{"compound": "rocksalt CaO", "space_group": "Fm-3m", "method": "DFT-r2SCAN", "energy of formation [eV per atom]": -3.25, "observed": "formation enthalpy -634.9 kJ/mol (cubic, 298 K)"}
{"compound": "RbAgCdSe2", "space_group": "I-4m2", "method": "DFT (LDA)", "remark": "doubtful: it includes the strain energy of another functional's geometry", "energy of formation [eV per atom]": -0.64}
{"compound": "Pb2SeS", "space_group": "R-3m", "system": "superlattice period 1 + 1", "method": "SevenNet-0 (machine-learned potential)", "energy of formation [eV per atom]": -0.56}
{"compound": "CoAgPtNiAl4", "space_group": "Pmmm", "system": "superlattice period 1 + 1", "method": "DFT-PBEsol", "energy of formation [eV per atom]": -0.57}
{"compound": "BaCaSi4", "space_group": "P6/mmm", "system": "superlattice period 1 + 1", "method": "DFT-PBEsol", "energy of formation [eV per atom]": -0.38}
{"compound": "HfAuIn", "space_group": "F-43m", "method": "PET-MAD-S 1.6 (machine-learned potential)", "energy of formation [eV per atom]": -0.45}
{"compound": "ScCo3B2", "space_group": "P6/mmm", "method": "mBEEF", "remark": "doubtful: it includes the strain energy of another functional's geometry", "energy of formation [eV per atom]": -0.49}
{"compound": "BaAg2", "space_group": "P6/mmm", "method": "MS2", "remark": "doubtful: it includes the strain energy of another functional's geometry", "energy of formation [eV per atom]": -0.21}
{"compound": "Al2SbAs", "space_group": "Cmmm", "system": "superlattice period 3 + 3", "method": "r2SCAN+D4", "energy of formation [eV per atom]": -0.31}
{"compound": "Ba3PtPd8", "space_group": "R-3m", "method": "DFT-r2SCAN", "energy of formation [eV per atom]": -0.55}
{"compound": "WFePt2", "space_group": "P4/mmm", "method": "PET-OMat-S (machine-learned potential)", "energy of formation [eV per atom]": -0.21}
{"compound": "YGa2", "space_group": "C2/m", "method": "PET-OMAD-S (machine-learned potential)", "energy of formation [eV per atom]": -0.60, "observed": "YGa2 (P6/mmm): formation enthalpy -204.3 kJ/mol (powder, high-temperature direct synthesis calorimetry)"}
{"compound": "In2AlGaSe6", "space_group": "R3m", "system": "2 + 2 superlattice", "method": "r2SCAN+D3(BJ)", "energy of formation [eV per atom]": -0.75}
{"compound": "Rb2Cd2SbBi", "space_group": "P4mm", "method": "DFT-PBEsol", "energy of formation [eV per atom]": -0.35}
{"compound": "WIrCo2", "space_group": "Amm2", "method": "DFT-r2SCAN", "energy of formation [eV per atom]": -0.08}
{"compound": "TiAlB4", "space_group": "P6/mmm", "system": "superlattice period 2 + 2", "method": "DFT-PBEsol", "energy of formation [eV per atom]": -0.56}
{"compound": "MgCdY6Al4", "space_group": "P4/mmm", "system": "superlattice period 2 + 2", "method": "DFT-PBEsol", "energy of formation [eV per atom]": -0.38}
{"compound": "Ir3Si2", "space_group": "P-3m1", "method": "DFT-r2SCAN", "energy of formation [eV per atom]": -0.68}
{"compound": "CuRuAl2", "space_group": "P4/mmm", "system": "2 + 2 superlattice", "method": "DFT-PBEsol", "energy of formation [eV per atom]": -0.47}
{"compound": "BaGa3Ge", "space_group": "I4mm", "method": "PET-MAD-S 1.6 (machine-learned potential)", "energy of formation [eV per atom]": -0.48}
{"compound": "VAu2", "space_group": "Immm", "method": "vdW-DF-cx", "remark": "doubtful: it includes the strain energy of another functional's geometry", "energy of formation [eV per atom]": 0.03}
{"compound": "HfTaO4", "space_group": "P2/m", "method": "r2SCAN+D3(BJ)", "energy of formation [eV per atom]": -3.02}
{"compound": "Sn2Bi2Te3Se3", "space_group": "Pm", "system": "superlattice period 1 + 1", "method": "MS-B86bl", "remark": "doubtful: it includes the strain energy of another functional's geometry", "energy of formation [eV per atom]": -0.21}
{"compound": "FeNi2W", "space_group": "P4/mmm", "method": "PET-OMat-S (machine-learned potential)", "energy of formation [eV per atom]": 0.00}